First-principles data

PET-OMAD-S (machine-learned potential) run on ZnS [R3m], +4.5% biaxial strain in the (0001) plane, other dimensions held finished: lowest zone-center optical phonon frequency (negative if imaginary) = 58.18 1/cm
HSE06 hybrid DFT run on SrBaNI [P6_3mc] finished: calculated bandgap = 2.60 eV
DFT (PBEsol) run on chalcopyrite ZnSiP2, at 5 GPa (remark: without LO-TO splitting) finished: highest optical phonon frequency at Γ = 515 1/cm; vs experiment: ZnSiP2 (I-42d) at ambient pressure: highest zone-centre phonon = 494 cm⁻¹ (optical phonon spectroscopy)
HSEsol run on NiGe [P2_13] (remark: doubtful: the average over energy may be far from the value at the Fermi level itself, and can even change the other way) finished: density of states N(E) averaged over approximately EF ± 0.2 eV = 0.220 states/eV per atom